First-principles data

| Formula | Space group | Case | measured | Method | Result |
|---|---|---|---|---|---|
| tungsten dioxydibromide | Cc | - | - | vdW-DF3-opt2 | average volume per atom 22.3 Å^3/atom |
| TlInS2 | Fd-3m | - | - | r2SCAN+rVV10 | formation energy -0.64 eV per atom |
| ScRuRhAl | F-43m | - | - | PBE | net spin moment 0.00 μ_B/atom |
| CaCuAlN2 | P2/m | - | - | r2SCANh | average volume per atom 11.7 Å^3/atom |
| Mn2Ni2N | P4/mmm | - | - | r²SCAN | average volume per atom 11.2 Å^3/atom |
| CsCoO2 | Immm | - | - | r2SCAN+U | calculated Eg^dir 1.40 eV |
| Zn2(OH)4·3H2O | C2 | - | - | r2SCAN+rVV10 | average volume per atom 7.8 Å^3/atom |
| Nb₅N₆ | P6₃/mcm | - | volume 11.02 Å³/atom (diffraction) | r²SCAN | average volume per atom 11.1 Å^3/atom |
| In3CrTe5 | P3m1 | - | - | r2SCAN+rVV10 | formation energy -0.41 eV per atom |
| CsSmZnTe₃ | Cmcm | - | volume 36.31 Å³/atom (153 K, diffraction) | PBE | average volume per atom 38.6 Å^3/atom |
| antiperovskite Ca₃SnO | Pm-3m | - | - | HSE06 | calculated Eg^dir 0.37 eV |
| NiRh₂Te₄ | Fd-3m | - | - | PBE | theoretical density 7.90 g/cm^3; energy relative to competing phases -6 meV atom⁻¹; cohesive energy Ec 4.06 eV per atom; DOS at EF 0.33 per eV per atom |
| molybdenum tribromide | Pmmn | - | - | r2SCAN+rVV10 | largest site-resolved magnetic moment 1.87 Bohr magnetons; volume magnetization μ0M 0.00 T; energy gain of the FM state over the most stable alternative spin configuration -524.1 meV per magnetic atom |
| K₂Sr₅O₆ | R-3m | - | - | r2SCAN+rVV10 | calculated VBM–CBM gap 0.96 eV |
| Ni₃In₂O₆ | C2/m | - | - | r2SCAN+U | theoretical density 6.76 g/cm^3; energy relative to competing phases 132 meV atom⁻¹ |
| Sr7V2O6(PO4)2P2 | P-3m1 | - | - | r2SCAN+U | calculated Eg^dir 2.17 eV |
| CsCoFeO₄ | C2 | - | - | r2SCAN+U | energy gain of the FM state over the most stable alternative spin configuration -554 meV per magnetic atom |
| NbMoO₅ | P-1 | - | - | r²SCAN | net spin moment 0.14 μ_B/atom |
| Ag₆Ge | P6₃/m | - | - | r2SCAN+rVV10 | G 22 GPa; elastic modulus 63 GPa |
| cadmium metagermanate | R32 | - | - | r²SCAN | formation energy -1.43 eV per atom |
| double perovskite lanthanum cobalt manganite | P2₁/c | - | - | PBE | average volume per atom 11.9 Å^3/atom |
| Rb3BP2 | C2/c | - | - | r²SCAN | high-frequency dielectric constant ε∞ (r2SCAN) 4.02 |
| CsYF₄ | Fmmm | - | - | r²SCAN | average volume per atom 18.4 Å^3/atom |
| cesium manganese chloride | R-3m | - | - | r2SCAN+U | net spin moment 0.00 μ_B/atom |
| KAu₃Se₂ | C2/m | - | - | r²SCAN | formation energy -0.44 eV per atom |
| RbAuO | Pnma | - | - | r2SCAN+rVV10 | G 5 GPa; elastic modulus 14 GPa |
| potassium hexachlorotungstate(IV) | I4/mmm | - | - | r2SCAN+rVV10 | theoretical density 3.40 g/cm^3; energy relative to competing phases -24 meV atom⁻¹; cohesive energy Ec 3.70 eV per atom |
| TlICl4 | Imma | - | - | r²SCAN | average volume per atom 37.8 Å^3/atom |
| AgYSe₂ | P2₁2₁2₁ | - | - | r²SCAN | average volume per atom 24.9 Å^3/atom |
| Ba3Fe3O7 | P4/mmm | - | - | r2SCAN+U | theoretical density 5.48 g/cm^3 |
| boron oxyfluoride | Pca2₁ | ISPIN = 1 | - | r2SCAN+rVV10 | calculated VBM–CBM gap 9.94 eV |
| CrV₂O₄ | I4₁/amd | - | - | r²SCAN | formation energy -2.37 eV per atom |